- tetragonal CoRhSrSi2 (space group I-4m2, no. 119), (100) slab, 4.0 Å film: HISS (remark: doubtful: it includes the strain energy of another functional's geometry) surface energy 1.73 J/m2
- CuS (space group F-43m): DFT-LDA density of states within about 0.4 eV of the Fermi level 0.757 states/eV per atom
- D019 Ti3In (space group P63/mmc), Co substituting for Ti, 1 in 18: r2SCAN meta-GGA (remark: doubtful: it includes the strain energy of another functional's geometry) substitution energy 0.32 eV
- tetragonal Bi4Y5Se (space group I4/m, no. 87), (100) slab, 14.5 Å film: vdW-DF-cx density of states within about 0.2 eV of the Fermi level 0.248 states/eV per atom
- 3R-TaSe2 (space group R3m, no. 160), In incorporated on the Ta sublattice (In_Ta), 8.33% In: r2SCAN+D3(BJ) (remark: doubtful: the cells may differ in a second way, such as a distortion that only some of them made, so their differences needn't come from the stated change) density of states within about 0.4 eV of the Fermi level 0.461 states/eV per atom
- LaGe5 (space group Immm): HISS density of states within about 0.4 eV of the Fermi level 0.326 states/eV per atom
- fluorite-type CoSi2 (space group Fm-3m, no. 225), Pt incorporated on the Si sublattice (Pt_Si), 1 in 16: SevenNet-l3i5 (machine-learned potential) substitution energy 0.76 eV
- tetragonal AlInCu2Pt2Ti2 (space group P-4m2, no. 115): r2SCAN meta-GGA lattice constant a 4.339 Å, lattice constant c 6.393 Å
- rhombohedral SnVO2 (space group R-3m, no. 166): DFT (PBEsol) elastic constant C33 263.0 GPa, elastic constant C44 23.86 GPa, largest spin moment on one atom 1.529 μB
- tetragonal Cu3Ni4Ti (space group I4/mmm, no. 139): PET-OMat-S (machine-learned potential) (remark: without LO-TO splitting) highest zone-center phonon frequency 276 cm-1
- monoclinic Y4SbAsSe2 (space group P2/m, no. 10), neutral Y vacancy (V_Y) (next to 2 As, 1 Sb and 3 Se), 32-atom cell: r2SCAN meta-GGA density of states within about 0.4 eV of the Fermi level 0.283 states/eV per atom
- tetragonal Ni3W (space group I4/mmm, no. 139), (100) slab, 5.3 Å film: DFT (PBEsol) work function 4.91 eV
- tetragonal ZnIr5Mg2B2 (space group P4/mbm, no. 127), neutral B vacancy (V_B), 40-atom cell, from the pure elements: PET-OMat-S (machine-learned potential) formation energy 2.25 eV
- monoclinic Ti2Mo3S5Se5 (space group Cm, no. 8): HSE06 hybrid DFT density of states within about 0.4 eV of the Fermi level 0.260 states/eV per atom
- rhombohedral CuCs5As2 (space group R-3m, no. 166), (10-10) slab, 8.8 Å film: HSE12s calculated band gap 0.00 eV
- trigonal ZnCd2SeTe2 (space group P3m1, no. 156), S incorporated on the Te sublattice (S_Te) (site 3 of 4), 1 in 16: HSE06 hybrid DFT calculated widest gap near the Fermi level 1.044 eV, calculated gap between filled and empty levels 1.044 eV
- AsSe2, neutral Se vacancy (next to 1 As) in a sheet, 30-atom cell: DFT-LDA (remark: doubtful) electron affinity 4.28 eV
- hexagonal Nb2Zr3Ge3 (space group P63/mcm, no. 193), Ga incorporated on the Ge sublattice (Ga_Ge), 1 in 12: PET-MAD-S 1.6 (machine-learned potential) substitution energy 0.42 eV
- tetragonal ordered AlP0.5As0.5 (space group I-42d, no. 122), (110) slab, 9.8 Å film: HSE06 hybrid DFT ionization energy 6.01 eV
- BaZrO3 (space group I4/mcm), Pd substituting for Zr, 1 in 6: optB88-vdW calculated widest gap near the Fermi level 1.152 eV, calculated gap between filled and empty levels 1.152 eV; vs experimental value: undoped BaZrO3 (Pm-3m): band gap 4.97 eV (powder, 295 K, diffuse reflectance)
- orthorhombic ZnMg2O3 (space group Cmc21, no. 36): DFT-LDA calculated band gap 2.60 eV
- monoclinic ordered Si0.25Ge0.75C (space group Cm, no. 8): DFT (PBEsol) mean electron effective mass 0.52 m_e
- Co2Al3 (space group I4/mmm): r2SCAN meta-GGA transverse speed of sound in a polycrystal 4.107 km/s, elastic Debye temperature 590.8 K
- monoclinic Rh7Ru5 (space group P2/m, no. 10), neutral Ru vacancy (V_Ru) (next to 6 Rh and 6 Ru), 24-atom cell: r2SCAN+rVV10 density of states within about 0.4 eV of the Fermi level 1.106 states/eV per atom
- InAl4P3As2 (space group Imm2): r2SCAN meta-GGA formation energy -0.62 eV/atom
- rhombohedral TlKI2 (space group R-3m, no. 166), (11-20) slab, 4.9 Å film: DFT-LDA surface energy 0.19 J/m2
- LaRuNiGa2 (space group P4/nmm), (100) surface, 4.3 Å film: r2SCAN+rVV10 surface energy 1.32 J/m2
- L12 Ir3Nb, Fe incorporated on the Nb sublattice (Fe_Nb), 1 in 8: r2SCAN meta-GGA substitution energy 2.28 eV
- InGa2PAs2 (space group P3m1), neutral Ga interstitial, 36-atom cell: SCAN+rVV10 calculated widest gap near the Fermi level 0.207 eV, calculated gap between filled and empty levels 0.000 eV
- monoclinic Al2Ga3As4Sb (space group Cm, no. 8), (010) slab, 4.1 Å film: r2SCAN meta-GGA surface energy 0.57 J/m2
- monoclinic AlGaB2P4 (space group Cm, no. 8), neutral B vacancy (V_B) (site 1 of 2), 32-atom cell, from the pure elements: DFT (PBEsol) formation energy 2.92 eV
- MoPd12 (space group Im-3), (001) surface, 7.3 Å film: WC density of states within about 0.2 eV of the Fermi level 1.098 states/eV per atom